At the PET-OMat-S (machine-learned potential) level, YbSbO4 (I41/amd) shows a compression modulus of 131 GPa.
At the GGA-PBEsol level, MoMnIr2 (P4/mmm) shows a V/N of 13.6 A^3/atom.
At the GGA-PBEsol level, BiU2N2 (I4/mmm) (+2.4% biaxial strain parallel to (001)) shows a relative change in the (001) interplanar spacing of -2.380 %.
At the GGA-PBEsol level, Ti2CoTe4 (C2/m) shows a V/N of 21.2 A^3/atom.
According to r2SCAN+D3(BJ), SnNbS2Se2 (C2/m) has a mean density of states in a window of roughly ±0.2 eV centred on EF of 0.418 states/eV per atom.
At the MACE-MPA-0 (machine-learned potential) level, Co4MnV5 (P4/mmm) (remark: doubtful: it relaxed to a cell whose proportions differ from the given one's by over 8%) shows a V/N of 11.9 A^3/atom.
According to DSH, CaPb2Hf3O9 (Cmmm) has a calculated minimum vertical band gap of 5.016 eV.
At the HSE06 hybrid DFT level, PbGa2Y3Ge (Cm) shows a mean density of states in a window of roughly ±0.2 eV centred on EF of 0.431 states/eV per atom.
At the PET-OMat-S (machine-learned potential) level, Co3Ni2 (I4/mmm) shows a V/N of 10.8 A^3/atom.
At the GGA-PBEsol level, a nanosheet of ReWSeS3 (uniaxial Δa/a0 = +1%, with a the shortest lattice vector) shows a mean density of states in a window of roughly ±0.2 eV centred on EF of 0.476 states/eV per atom, a strain energy per atom of 0.817 meV atom⁻¹ and a uniaxial stress (tension positive) of 0.995 N/m.
At the PBEsol0 level, ZnCaSrP2 (Cmc21) shows a calculated minimum vertical band gap of 2.446 eV.
According to GGA-PBEsol, Mn4Co3Ni (I4/mmm) has a lowest Γ-point phonon frequency excluding acoustic modes (imaginary reported as negative) of 197.3 cm⁻¹.
In the lab, unstrained MoCaO4 (I41/a) shows a volume of 12.98 Å³/atom (diffraction). At the SevenNet-0 (machine-learned potential) level, scheelite-type MoCaO4 (I41/a) (-0.8% biaxial strain parallel to (100)) shows a V/N of 13.4 A^3/atom.
At the PET-OMat-S (machine-learned potential) level, ordered Sc0.75In0.25N (Pm-3m) (+1% biaxial strain parallel to (001)) shows a V/N of 12.1 A^3/atom.
At the HSE06 hybrid DFT level, Li3PSe4 (Pmn21) (under biaxial strain of -2.4% in the (010) plane, other dimensions fixed) shows a calculated band-gap energy of 2.93 eV.
According to r2SCAN+D3(BJ), ordered HgSe0.75S0.25 (Pm) has a median optical transition energy E_med of 4.363 eV.
Experimentally, PtFe3 (Pm-3m) has an ordered moment of 2.7 μB (for Fe). According to DFT-LDA, PtFe3 (P2/m) has a mean density of states in a window of roughly ±0.2 eV centred on EF of 0.868 states/eV per atom, a mean magnitude of the group velocity on the Fermi surface of 3.261 10⁵ m/s, a spin polarisation of the electronic states near the Fermi level of -33.41 % and a largest single-site spin moment (m_max) of 2.641 μ_B.
At the rev-vdW-DF2 level, Ge3Cl2Br4 (P-3m1) shows a median optical transition energy E_med of 4.915 eV.
According to r2SCAN meta-GGA, Al2Ga3InN6 (R3) (-1% biaxial strain parallel to (11-20)) has an effective mass of electrons of 0.22 m_0.
At the PET-OMat-S (machine-learned potential) level, Ti3Mo5 (P4/mmm) (-1.2% biaxial strain in the (110) plane) shows a strain energy per atom of 2.626 meV atom⁻¹ and an average in-plane stress (tensile positive) of -2.219 GPa.
According to r2SCAN meta-GGA, GaCd2AgS4 (Pmn21) (-4.5% biaxial strain parallel to (001)) has an effective mass of electrons of 0.16 m_0.
At the r2SCAN meta-GGA level, SnPb7Se8 (Fm-3m) shows a compression modulus of 52 GPa.
According to GGA-PBEsol, SnSi5 (C222) (remark: doubtful: the gap is so narrow that the bands may be inverted) has a hole eff. mass (directional harmonic avg.) of 0.189 m_0.
Experiment gives unstrained CdSiP2 (I-42d) a smallest direct gap of 2.65 eV (298 K). At the RS-DDH level, CdSiP2 chalcopyrite (-0.75% biaxial strain parallel to (001)) shows a calculated minimum vertical band gap of 2.011 eV.